First-principles data

[GGA-PBEsol] Ca2Cu3PdGe2P2 [C2], +2.4% biaxial strain in (001), no Poisson relaxation: calculated band gap = 0.00 eV
[r²SCAN] InAl4As4Sb [I-4m2], +2.4% biaxial strain in the (001) plane: volume = 25.7 Å³/atom
[M06-SX] CsCl-type SrTe [Pm-3m], at 3 GPa: calculated smallest direct gap = 0.953 eV, hole mass (harmonic mean over directions) = 0.252 m_e, median energy of the optical transitions = 5.646 eV [experiment: SrTe (Fm-3m) at ambient pressure: smallest direct gap 3.6 eV (optical spectroscopy)]
[MACE-MPA-0 (machine-learned potential)] MnIr3Al2 [P4/mmm] (remark: not the ground state): lowest optical phonon at the zone centre (negative if imaginary) = 89.45 cm⁻¹
[SCAN+rVV10] TiSn2PtSe8 [Cm] (remark: doubtful: it includes the strain energy of another functional's geometry): formation energy = -0.59 eV/atom
[r²SCAN] NbCr3Al2C2 [P3m1], ε_biax = -3% in the (0001) plane (remark: doubtful: the average over energy may be far from the value at the Fermi level itself, and can even change the other way): density of states within about 0.2 eV of the Fermi level = 0.630 states/eV per atom
[rev-vdW-DF2] SnO [I4/m], ε_biax = -1.2% in the (100) plane (remark: doubtful): electron effective mass = 0.60 m_e
[HSE] Ni8Zn [I4/mmm], +2% strain along the [110] axis, no transverse cell relaxation: calculated band gap = 0.00 eV
[WC] NaZn4As3 [R-3m], -1.6% strain applied along the [11-20] axis (remark: doubtful: the gap is so narrow that the bands may be crossed or inverted): calculated smallest direct gap = 0.077 eV
[LDA] TeAs2 [P-3m1], P = 1.5 GPa: volume = 23.7 Å³/atom
[CHGNet 0.3.0 (machine-learned potential)] Nb2NiPt [P2/m], ε_biax = -0.75% in the (001) plane: energy relative to the unstrained cell = 0.026 meV/atom, mean in-plane stress, positive in tension = -0.160 GPa
[r²SCAN] SrPdCuAsSb [P4/nmm] (remark: doubtful): density of states within about 0.2 eV of the Fermi level = 0.382 states/eV per atom
[revTPSS] Cs2Cd2AsBi [P4mm]: formation energy = -0.35 eV/atom
[GGA-PBEsol] VCuTe2 [P21/m]: density of states within about 0.2 eV of the Fermi level = 0.281 states/eV per atom, spin polarisation near the Fermi level = 34.04 %, largest spin moment on one atom = 1.881 μB
[GGA-PBEsol] ζ′-Au5Sn, ε_biax = -4.5% in the (11-20) plane (remark: doubtful): energy relative to the unstrained cell = 26.31 meV/atom
[GLLB-SC] Mg2Cd8S6TeSe3 [Pm]: electron effective mass = 0.17 m_e
[r²SCAN] YScSe [P4/nmm], ε_biax = +1.6% in the (001) plane: lattice constant a = 4.107 Å, lattice constant c = 7.972 Å, density = 5.257 g/cm³, mean distance to the nearest neighbour = 2.939 Å, shortest distance from Sc to its first shell of neighbours = 2.898 Å, longest distance from Sc to its first shell of neighbours = 2.904 Å
[MS-PBEl] HfTi2Si3 [P-1]: density of states within about 0.4 eV of the Fermi level = 0.403 states/eV per atom
[HSE06+D3(BJ)] CuZnScO3 [P3m1]: calculated band gap = 1.94 eV
[r²SCAN] Au2Cu [Cmcm]: density of states within about 0.2 eV of the Fermi level = 0.260 states/eV per atom
[HSE] Ca2Al2O5 [Ima2], at 8 GPa: longest distance from O to its first shell of neighbours = 1.864 Å, change in volume = -4.582 %
[r²SCAN] Ag2HgGeSe4 [Pmn2_1], ε_biax = -1% in the (001) plane: volume = 26.3 Å³/atom
[HSEsol] kotulskite (PdTe): volume = 20.7 Å³/atom [experiment: volume 21.17 Å³/atom (diffraction)]
[PET-OMat-S (machine-learned potential)] Fe2Ni2OsIr7 [Cmm2]: lowest optical phonon at the zone centre (negative if imaginary) = 86.57 cm⁻¹
[r²SCAN] AuSbO2 [R-3m]: volume = 16.3 Å³/atom
[GGA-PBEsol] CdMnSSe [Pmm2], spins ferromagnetic: largest spin moment on one atom = 4.301 μB
[HSE] Cu4AlGa3O8 [P1]: calculated smallest direct gap = 1.491 eV
[LDA] CsKO2 [C2/c]: hole mass (harmonic mean over directions) = 3.500 m_e
[r²SCAN] TiVMo2O6 [R3], +1% strain applied along the [0001] axis: mean transverse strain = -0.492 %
[HISS] Y5ScRh3Pd3 [Imm2]: density of states within about 0.4 eV of the Fermi level = 0.435 states/eV per atom
[r²SCAN] PbSnO3 [R-3], +4.5% strain applied along the [1-100] axis: calculated smallest direct gap = 3.445 eV [experiment: unstrained PbSnO3 (Fd-3m): band gap 2.8 eV (powder, UV-vis diffuse reflectance)]
[GGA-PBEsol] CaSeO3 [P2_1/c], ε_biax = +0.75% in the (010) plane: electron effective mass = 1.20 m_e